Simulation summary

Pb2SbTaO6 (P4/mmm, no. 123) was studied in DFT (r2SCAN), where its density of states within about 0.2 eV of the Fermi level equals 0.186 states/eV per atom.
Within AM05, MoN (molybdenum mononitride) (P6_3/mmc, no. 194) (remark: doubtful: it includes the strain energy of another functional's geometry) is found to have a formation energy of -0.72 eV/atom. In experiments on MoN (phase not stated), the formation enthalpy is -17 kcal/mol.
Ga3PAs2 (I-4m2, no. 119) (same cell size and shape as Al3PAs2) was studied in DFT (PBE), where its mean distance to the nearest neighbour equals 2.439 Å and its mean distance from the Ga site to its 4 nearest neighbours equals 2.449 Å.
CrWN2 (P-6m2, no. 187) ((0001) plane strained biaxially by -0.5%) was studied in DFT (LDA), where its net magnetic moment equals 0.00 μB/atom.
VCoSi (F-43m) (+1% biaxial strain in the (001) plane) was studied in DFT (r2SCAN) (remark: doubtful), where its mean electronic relative permittivity equals 24.68 and its long-wavelength refractive index (mean over directions) equals 4.968.
cubic barium tin oxide was studied in DFT (PBEsol), where its volume equals 14.7 Å³/atom. Experimentally, it has a volume of 13.87 Å³/atom (diffraction).
Sn4Se5S3 (Cm, no. 8) (+2% (010) biaxial strain, out-of-plane dimension fixed) was studied in DFT (r2SCAN), where its mean electron effective mass equals 0.35 m_e.
Within DFT (PBEsol), calcite-type GaBO3 (R-3c) (+3% biaxial strain in the (0001) plane) is found to have a lattice constant a of 4.728 Å, a lattice constant c of 13.86 Å, a density of 4.774 g/cm³, a mean distance to the nearest neighbour of 1.523 Å, a shortest distance from O to its first shell of neighbours of 1.396 Å and a longest distance from O to its first shell of neighbours of 1.396 Å. Measurements on unstrained GaBO3 (R-3c) find a = 4.571, c = 14.192 Å (single crystal, 293 K, single-crystal X-ray diffraction).
Within DFT (PBE), Hf2ZrC3 (C2/m, no. 12) is found to have a density of states within about 0.4 eV of the Fermi level of 0.146 states/eV per atom.
Within hybrid DFT (HSE06), Zn2SeTe (P3m1) (-1% biaxial strain in the (11-20) plane) is found to have a calculated band gap of 1.26 eV. Experimentally, unstrained ZnSe0.5Te0.5 (alloy, F-43m) has a band gap of 2.12 eV.
SnGe (F-43m) (at 4.5 GPa) was studied in AM05, where its density of states at the Fermi level equals 0.019 states/eV per atom.
Cu2MnSn (Cmcm, no. 63) ((100) plane strained biaxially by -0.75%) was studied in SCAN, where its net magnetic moment equals 1.00 μB/atom. In the lab, unstrained Cu2MnSn (Fm-3m) shows a saturation moment per atom of 1.02 μB.